compound & symmetry & system & functional & result & experiment \\
\hline
CaCd2P2 & P-3m1 & - & r²SCAN & electronic permittivity by r2SCAN 9.90 & - \\
Hf2BN & R3m & - & r²SCAN & energy of formation -1.37 eV per atom & - \\
RbMgBi & P4/nmm & - & r²SCAN+rVV10 & volume 35.2 Å³ per atom & - \\
Li2FeInO4 & Amm2 & - & r²SCAN & largest atomic moment 3.65 μB; magnetisation 0.00 T; lead of parallel spins over the best other order -168 meV per magnetic atom & - \\
Na12BeTe3F8 & I-43m & - & r²SCAN & bulk modulus 37 GPa & - \\
Li2WO3(TeO3) & R3 & - & r²SCAN & calculated least direct gap 3.71 eV & - \\
RbAuS & Cmcm & gap: HSE06, wavelength: 589, thickness: 500 & r²SCAN & calculated Kane energy of the transition across the least direct gap 0.31 eV & - \\
PtBe5 & F-43m & - & r²SCAN & net moment 0.00 μB per atom & - \\
Zn2(TeO3)Cl2 & P21/c & - & r²SCAN+D4 & volume 19.3 Å³ per atom & Zn2(TeO3)Cl2 (Pccn): volume = 19.34 Å³/atom (123 K, diffraction) \\
GaOBr & Pmmn & - & r²SCAN+rVV10 & energy of formation -1.54 eV per atom & - \\
LiSbSe2 & Fd-3m & - & r²SCAN & net moment 0.00 μB per atom & - \\
MgCd2P2 & P-3m1 & carriers: electrons & full matrix elements in PBEsol, on HSE06's bands & electron mobility from full matrix elements 390 cm²/(V s) & - \\
dolomite-type BaTi(BO3)2 & - & - & r²SCAN, of the electrons alone, at long wavelengths & refractive index 1.955; birefringence 0.230 & - \\
Mg(ClO2)2 & P-1 & - & HSE & calculated band gap 4.21 eV & - \\
K6PdTe2 & P-6 & - & r²SCAN+rVV10 & lowest optical vibration 20 cm⁻¹; highest vibration at Γ, with the longitudinal shift 148 cm⁻¹ & - \\
tetragonal BiOCl & P4/nmm & - & DD-RSH-CAM with spin-orbit coupling & calculated band gap 3.76 eV & band gap = 3.3 eV (layered tetragonal, powder, diffuse reflectance) \\